First-principles data

According to HSE06 hybrid DFT, TaP (I41md) ((001) biaxial strain, ε = +0.8%) has a calculated band gap of 0.00 eV. In the lab, unstrained TaP (I41md) shows a band gap of 0 eV (metallic, no gap).
According to SevenNet-0 (machine-learned potential), CaIn2O4 (Fd-3m) ((001) in-plane biaxial strain of -3.6%, no out-of-plane cell relaxation) has a lowest optical phonon at the zone centre (negative if imaginary) of 70.62 cm⁻¹.
According to DFT-LDA, Sc2SbSe (R3m) has an energy of formation of -1.31 eV/atom.
According to r²SCAN+rVV10, Sc4AsSe3 (Cmmm) has a volume of 20.2 Å³/atom.